Simulation summary

formula & space group & system & method & remark & result & observed \\
\hline
Ag3NbSeTe3 & No. 160 & - & DFT-r2SCAN & - & me* 0.34 m_0 & - \\
CuAu3In8 & Pm-3m & - & DFT-r2SCAN & - & ρ_calc 9.479 g/cc; mean NN distance 2.762 Å; cell parameter a 6.507 Å; average distance from Au to its 8 nearest neighbors 2.847 Å; average distance from Cu to its 8 nearest neighbors 2.733 Å & - \\
ordered Zr0.25Ti0.75Au & No. 99 & - & PET-MAD-S 1.6 (machine-learned potential) & without LO-TO splitting & highest phonon wavenumber at q = 0 (without LO–TO splitting) 264 cm-1 & - \\
ordered Ga0.4Al0.6N & No. 44 & at 20 GPa & DFT-r2SCAN & - & atomic volume 10.0 Å^3/atom & - \\
HfPt3S3Se5 & No. 6 & - & r²SCAN+D3(BJ) & - & atomic volume 21.7 Å^3/atom & - \\
InP (indium phosphide) & No. 187 & - & DFT-PBEsol & - & mean density of states in a window of roughly ±0.2 eV centred on EF 0.475 states/eV per atom; ⟨vF⟩ 8.695 10⁵ m/s; energy difference ΔE with respect to the zincblende phase 346.3 meV/atom & - \\
ordered Mg0.2Cd0.2Zn0.6Se & No. 160 & - & SevenNet-0 (machine-learned potential) & - & Hill-averaged shear modulus GH 17.50 GPa; isotropic Young's modulus in the Voigt–Reuss–Hill (VRH) scheme 47.04 GPa; elastic tensor component C11 74.08 GPa; elastic tensor component C12 41.05 GPa; elastic tensor component C13 33.67 GPa; elastic tensor component C33 88.10 GPa & - \\
N (nitrogen) & No. 194 & - & DFT (LDA) & - & computed VBM–CBM gap 6.33 eV & N2 (Pa-3): optical gap = 8.5 eV (film, 6 K, VUV absorption) \\
SrMgTe2 & No. 166 & - & DFT-PBEsol & - & elastic tensor component C13 28.85 GPa; elastic tensor component C33 71.86 GPa; elastic tensor component C44 26.91 GPa; Voigt-Reuss-Hill Poisson ratio ν_VRH 0.270; speed of sound (longitudinal, polycrystalline) 3.830 km/s; polycrystalline transverse sound velocity 2.151 km/s & - \\
OsB & Immm & - & DFT-r2SCAN & - & atomic volume 10.5 Å^3/atom & - \\
Ir2Zn3 & R-3m & - & r²SCAN+SOC & - & atomic volume 13.7 Å^3/atom & - \\
InAsO3 & R3m & - & MACE-MPA-0 (machine-learned potential) & - & bulk modulus 78 GPa & - \\
Ga2SeTe2 & No. 9 & -1% equibiaxial strain in (010) & DFT (LDA) & - & computed VBM–CBM gap 1.02 eV & unstrained Ga2SeTe2 (defect zincblende with ordered vacancy planes, F-43m): band gap = 1.22 eV (optical transmission and reflectance) \\
CaAl2Te4 & I422 & - & PBEsol+D3(BJ) & without LO-TO splitting & highest phonon wavenumber at q = 0 (without LO–TO splitting) 352 cm-1 & - \\
CaMg2Pd3 & No. 123 & - & DFT-r2SCAN & - & ρ_calc 6.440 g/cc; mean NN distance 2.786 Å; cell parameter a 3.256 Å; c-axis lattice parameter 9.919 Å; Pd-site bond distance averaged over the first neighbor shell 2.982 Å & - \\
ZrSiC2 & Pmn21 & - & PET-OMAD-S (machine-learned potential) & - & formation energy -0.21 eV/atom & - \\
LaRu2Ga2 & No. 139 & - & DFT-HSE06 & - & elastic tensor component C33 153.8 GPa; elastic tensor component C44 14.80 GPa; Voigt-Reuss-Hill Poisson ratio ν_VRH 0.362; speed of sound (longitudinal, polycrystalline) 4.036 km/s; polycrystalline transverse sound velocity 1.875 km/s; Debye temperature from elastic wave velocities 235.8 K & - \\
tetragonal silicon disulfide & - & +1% uniaxial deformation along [100] & DFT-r2SCAN & - & atomic volume 22.4 Å^3/atom & unstrained SiS2 (I-42d): volume = 21.34 Å³/atom (diffraction) \\
MnP-type NiSi & Pnma & +1% biaxial strain in the (100) plane & DFT (LDA) & - & E_strain 2.238 meV/atom; mean in-plane normal stress in the tension-positive convention 2.989 GPa & - \\
LaPdCuZn & No. 160 & -3.6% biaxial (11-20) strain at constant perpendicular cell length & DFT-r2SCAN & - & lowest ω_opt(Γ) (< 0 if imaginary) 90.01 cm-1 & - \\
CoMn & No. 221 & - & DFT-r2SCAN & - & atomic volume 11.5 Å^3/atom & - \\
Ag5Sn & No. 5 & - & DFT-PBEsol & - & Debye temperature from elastic wave velocities 212.0 K & - \\
Lu3YO & No. 221 & at 0.5 GPa & DFT-r2SCAN & without LO-TO splitting & highest phonon wavenumber at q = 0 (without LO–TO splitting) 248 cm-1 & - \\
MgIr2Sn2 & No. 164 & - & DFT-r2SCAN & - & cell parameter a 4.470 Å; c-axis lattice parameter 5.433 Å; ρ_calc 11.41 g/cc; mean NN distance 2.688 Å; shortest Sn–neighbor distance in the first coordination shell 2.674 Å; longest Sn bond length in the first coordination shell 2.760 Å & - \\
Ti3V2WRh3Ga3 & Imm2 & - & DFT (LDA) & doubtful: it includes the strain energy of another functional's geometry & formation energy -0.37 eV/atom & - \\
chalcopyrite copper indium sulfide & - & - & DFT-r2SCAN & - & elastic tensor component C44 39.77 GPa; Voigt-Reuss-Hill Poisson ratio ν_VRH 0.334; speed of sound (longitudinal, polycrystalline) 4.794 km/s; polycrystalline transverse sound velocity 2.395 km/s; Debye temperature from elastic wave velocities 289.0 K & Debye temperature = 273 K (calorimetric, low-temperature heat capacity) \\
TiAuZn2 & No. 123 & - & MS-PBEl & - & computed VBM–CBM gap 0.00 eV & - \\
CuAg2C3N3SeS2 & No. 8 & - & CAM-B3LYP & doubtful: it includes the strain energy of another functional's geometry & energy of mixing ΔE_mix (reference states: CuAg2C3N3S3 and CuAg2C3N3Se3, both in space group Cm) -1.806 meV/atom & - \\
MnCoNiMg & No. 216 & - & DFT-PBEsol & - & net magnetic moment μ 1.01 μB per atom & - \\
Sc2InGa3N6 & No. 6 & - & DFT-PBEsol & doubtful & hole eff. mass (directional harmonic avg.) 0.852 m_0 & - \\
Zr3FeO & No. 221 & lattice fixed to that of Zr3TiO & DFT-PBEsol & without LO-TO splitting & highest phonon wavenumber at q = 0 (without LO–TO splitting) 518 cm-1 & - \\
3R-niobium disulfide & - & -0.5% equibiaxial strain in (0001) & rVV10 & without LO-TO splitting & highest phonon wavenumber at q = 0 (without LO–TO splitting) 371 cm-1 & unstrained NbS2 (3-layer polytype, R3m): highest zone-centre phonon = 450 cm⁻¹ (Raman spectroscopy) \\